[r2SCAN] monoclinic K12C2TeSe (P2/m, #10) (remark: doubtful: it includes the strain energy of another functional's geometry): formation energy from the elements = 0.2 eV atom⁻¹
[PET-OMat-S (machine-learned potential)] Ti2V2Si3Ge (Fmm2): GH = 59.90 GPa, E_Hill = 157.5 GPa, highest zone-center phonon frequency of the computed cell = 414.7 cm⁻¹, mixing energy relative to TiVGe2 and TiVSi2 in the Pmm2 structure = 9.373 meV/atom, VRH Poisson's ratio = 0.315, vL (polycrystal) = 6.587 km s⁻¹
[r2SCAN] tetragonal PtPdSc2Sb2 (P-4m2, #115): harmonic mean of the directional hole effective masses = 0.245 m_e, GH = 55.31 GPa, E_Hill = 143.1 GPa, mixing energy relative to ScPdSb and ScPtSb in the F-43m structure = 2.419 meV/atom, VRH Poisson's ratio = 0.294, vL (polycrystal) = 4.793 km s⁻¹
[PBE+D3(BJ)] orthorhombic SnAu4KGe (Ima2, #46) (remark: doubtful: it includes the strain energy of another functional's geometry): formation energy from the elements = -0.1 eV atom⁻¹
[PBEsol] rhombohedral AlGa3PAs3 (11-20) (R3m, #160), 7.9 Å thick film: electron affinity χ = 4.2 eV
[PET-OMat-S (machine-learned potential)] L10 FeNi (1 1 0) (P4/mmm, #123), 10.5 Å thick film: γ_surf = 2.5 J m-2
[LDA] wurtzite MgO (P63mc), (10-10) surface, 8.6 Å film: electron affinity χ = 2.9 eV; vs measured: MgO (Fm-3m): electron affinity 1 eV
[PET-OMat-S (machine-learned potential)] tetragonal NiPt2Fe (P4/mmm, #123), neutral Pt on the Fe site (Pt_Fe), relative to the pure elements, supercell of 32 atoms: E_form = 0.7 eV
[PBE] tetragonal ordered Ta0.5Nb0.5Ru (1 1 0) (P4/mmm, #123), 6.5 Å thick film: WF = 4.5 eV
[PET-OMAD-S (machine-learned potential)] WMo2Si6 (C222): atomic volume = 13 Å³/atom
[r2SCAN] BiSb3O4Br4, 2D slab (remark: doubtful): IP = 6.9 eV
[LDA] monoclinic MoTe2, 2D slab, 2L: WF = 4.7 eV; vs measured: MoTe2 (1T' (monoclinic), P21/m): work function 4.5 eV (film, UPS)
[optB88-vdW] orthorhombic SnCd2O4 (0 1 0), 5.1 Å thick film: IP = 5.9 eV
[r2SCAN] tetragonal Al4ZnNi (1 0 0) (I422, #97), 9.1 Å thick film: γ_surf = 1.2 J m-2
[PET-OMat-S (machine-learned potential)] orthorhombic AlSb (1 1 0) (Cmcm, #63), 8.4 Å thick film: γ_surf = 0.3 J m-2
[HSEsol] tetragonal CuRbTe (1 0 0) (P4/nmm, #129), 4.7 Å thick film: electron affinity χ = 1.7 eV
[PBE] trigonal Al3Cu2 (P-3m1, #164), substitutional Zn on the Al site (Zn_Al) (11-fold site), biaxial ε∥ = +1.6% on (0001), doping level 1/27: electronic DOS in a window of about ±0.4 eV centered on the Fermi energy = 0.286 states/eV per atom
[r2SCAN] orthorhombic Al5PAs3Sb (0 1 0) (Imm2, #44), 4.1 Å thick film (remark: doubtful: it includes the strain energy of another functional's geometry): γ_surf = 0.7 J m-2
[PBE] HfSnO4 (P21/m), (010) surface, 5.2 Å film: average nearest-neighbor distance = 2.034 Å, extent of the slab's atomic coordinates along the surface normal = 4.484 Å, shortest interatomic distance = 1.988 Å
[PBE+D3(BJ)] monoclinic Pt3TeSe5 (Cm, #8): lattice constant a = 11.80 Å, cell parameter along the b axis = 3.819 Å, cell parameter along the c axis = 8.244 Å
[r2SCAN] LiIn (Pm-3m), neutral In vacancy, 32-atom cell: average outward breathing displacement of the defect's nearest neighbours = -0.090 Å, largest displacement of a host atom = 0.090 Å
[HSEsol] In3PAsSb (P3m1), (11-20) surface, 6.6 Å film: calculated Eg (direct) = 1.203 eV
[LDA] Hf2GeSiO8 (C2/m): atomic volume = 10 Å³/atom
[MACE-MPA-0 (machine-learned potential)] Zr3WCoRuSi3 (Pm): formation energy from the elements = -0.8 eV atom⁻¹
[vdW-DF-C09] tetragonal CdAgHf2 (P4mm, #99), neutral Ag on the Hf site (Ag_Hf) (next to 4 Ag and 8 Hf), referenced to the elemental phases, 32 atoms per supercell, biaxial ε∥ = -1.5% in (001) (remark: doubtful: it includes the strain energy of another functional's geometry): E_form = 0.9 eV
[PBE+D3(BJ)] monoclinic ordered Sb2S1.5Te1.5 (Cm, #8), 2D slab, 1-layer: average nearest-neighbor distance = 2.753 Å, thickness d from the bottommost to the topmost atom = 7.336 Å, lattice constant a = 4.059 Å, cell parameter along the b axis = 7.023 Å
[PBEsol+D3] monoclinic GaAl5P3As3 (Cm, #8) (remark: doubtful): electron effective mass = 0.32 m_e
[AM05] Sb2S3, substitutional Sn on the Sb site (Sn_Sb) (3-fold site) in a sheet, 1-in-12 replacement (remark: doubtful): cell spin magnetic moment = 0.500 μB, maximum local spin moment = 0.130 μB
[r2SCAN+rVV10] GaIn5Se6, neutral Ga on the Se site (Ga_Se) (site 5 of 6) in a sheet, supercell size: 36 atoms: cell spin magnetic moment = 1 μB, maximum local spin moment = 0.122 μB
[WC] tetragonal CdAs2 (I4122, #98): atomic volume = 25 Å³/atom
[PBE] 4H hexagonal Ag (10-10), 7.6 Å thick film: γ_surf = 0.8 J m-2; vs measured: Ag (Fm-3m): mean surface energy 1.14 J/m² (crystal-vapor)
[PBE+D3(BJ)] trigonal ordered GaTe0.5Se0.5 (P3m1, #156): calculated energy gap between occupied and unoccupied states = 0.184 eV